Simulation summary

According to DFT-LDA, C2H8N6NiS2 [P21/c] (at 1 GPa) has a calculated E$_{gap}$ of 1.38 eV.

At the r²SCAN level, monoclinic Ag$_{2}$Sn$_{2}$SiGeSe$_{8}$ [C2, monoclinic] (-3% biaxial strain in the (010) plane, other dimensions held) shows a D(E) averaged from about 0.4 eV below to about 0.4 eV above E$_{F}$ of 0.358 states/eV per atom, a strain energy per atom of 8.489 meV atom⁻¹ and a mean in-plane stress (negative in compression) of -1.652 GPa.

At the vdW-DF2 level, rhombohedral FrCrF$_{6}$ [R$\bar{3}$m, rhombohedral] (no spin) (remark: doubtful: the average over energy may be far from the value at the Fermi level itself, and can even change the other way) shows a D(E) averaged from about 0.4 eV below to about 0.4 eV above E$_{F}$ of 1.029 states/eV per atom.

According to SevenNet-l3i5 (machine-learned potential), hexagonal BaZrAs$_{2}$ [P6$_{3}$/mmc, hexagonal] has a heat of formation of -1.10 eV atom⁻¹.

At the HSE06+D3(BJ) level, trigonal NbPt$_{2}$Se$_{3}$Te$_{3}$ [P3m1, trigonal] shows a calculated E$_{gap}$ of 0.00 eV.

According to rVV10, CsCl-type CoSi (spins alternating (110) planes) has a D(E) averaged from about 0.4 eV below to about 0.4 eV above E$_{F}$ of 0.848 states/eV per atom, a max. atomic spin moment m$_{s}$ of 0.000 μ_B and a total energy with respect to the ferromagnetically initialised solution of 20.27 meV per Co atom.

According to optB86b-vdW, tetragonal RuNiAl$_{2}$ [P4/mmm, tetragonal] (remark: without LO-TO splitting) has a highest-frequency Γ mode without LO–TO splitting of 381 1/cm.

Measurements on LaSb (Fm-3m) find a formation enthalpy of -261.1 kJ/mol, or -1.353 eV/atom (300 K, direct-reaction isoperibol calorimetry). According to GGA-PBEsol, hexagonal LaSb [P6$_{3}$/mmc, hexagonal] has a heat of formation of -0.95 eV atom⁻¹.

According to PET-OMat-S (machine-learned potential), Ga3Al4BN8 [P3m1] has a heat of formation of -0.93 eV atom⁻¹.

At the MACE-MPA-0 (machine-learned potential) level, In7NAs3Bi3 [R3m] shows a mean atomic volume of 31.3 Å^3/atom.

At the GGA-PBEsol level, trigonal SrRu$_{2}$S$_{6}$ [P$\bar{3}$1m, trigonal] shows a polycrystalline shear modulus in the Voigt-Reuss-Hill approximation of 51.11 GPa, a VRH Young's modulus of 131.0 GPa, a single-crystal elastic constant C11 of 185.3 GPa, a single-crystal elastic constant C12 of 101.9 GPa, a single-crystal elastic constant C13 of 58.78 GPa and a single-crystal elastic constant C33 of 126.2 GPa.

According to SCAN+rVV10, triclinic CuCoBr$_{2}$I$_{2}$ [P1, triclinic] (remark: doubtful: it includes the strain energy of another functional's geometry) has a heat of formation of -0.52 eV atom⁻¹.

At the PBE0-1/3+SOC level, orthorhombic C$_{2}$HCl$_{5}$ [Pnma, orthorhombic] (at 1.5 GPa) shows a calculated minimum direct band gap of 7.533 eV.

At the r²SCAN level, orthorhombic ordered InP$_{0.2}$As$_{0.8}$ [Imm2, orthorhombic] shows a calculated E$_{gap}$ of 0.24 eV.

At the GGA-PBEsol level, cubic V$_{6}$NiGe [Pm$\bar{3}$, cubic] shows a density of 7.162 g/cm^3, a mean NN distance of 2.360 Å, a cell parameter a of 4.662 Å and a Ge-site bond length averaged over the 12 nearest neighbours of 2.618 Å.

At the PBEsol+DMFT level, tetragonal Ru$_{2}$CoAl$_{3}$ [P4/mmm, tetragonal] shows a largest persistent d-electron local moment in the paramagnet of 0.157 μ_B, a largest instantaneous d-shell magnetic moment of 1.381 μ_B and a m*/m$_{band}$ of 1.253.